Cu2GeO3 in Cc, #9; r2SCAN meta-GGA; atomic volume 12 Å³ per atom
scandium gallium aluminum nitride (ScGa2AlN4) in P3m1, #156, -4.5% biaxial strain parallel to (0001); DFT-LDA; atomic volume 11 Å³ per atom
rock salt gallium nitride, +3% biaxial strain parallel to (110); HSE06 hybrid DFT; atomic volume 10 Å³ per atom; vs measured: unstrained GaN (P63mc): volume 11.52 Å³/atom (diffraction)
nickel bismuth antimonide (Ni6BiSb) in Cmmm, #65; MACE-MPA-0 (machine-learned potential); atomic volume 13 Å³ per atom
Mg4CsPAs2 in P4/mmm, #123; GGA-PBEsol; atomic volume 26 Å³ per atom
Sc3GaN4 in Cmmm, -0.5% biaxial strain in the (010) plane; GGA-PBEsol; atomic volume 11 Å³ per atom
PdAl5 in I4/mcm; r2SCAN meta-GGA; atomic volume 17 Å³ per atom
intermetallic MgRh5 in P-62m, #189, +2% biaxial strain parallel to (0001); r2SCAN+D3(BJ); atomic volume 14 Å³ per atom
GaAlIn2SbAs3 in Cm, #8; HSEsol+SOC; atomic volume 26 Å³ per atom
cadmium tin oxide (Cd2Sn3O8) in C2/m, #12, at a pressure of 4.5 GPa; GGA-PBEsol; atomic volume 13 Å³ per atom
W4S3Se5 in P3m1, +1.2% biaxial strain in the (0001) plane; GFN1-xTB (tight binding) (remark: doubtful: it relaxed to a cell whose proportions differ from the given one's by over 8%); atomic volume 18 Å³ per atom
intermetallic Zr5Cr in Cmmm, #65; GGA-PBEsol (remark: doubtful: it relaxed to a cell whose proportions differ from the given one's by over 8%); atomic volume 20 Å³ per atom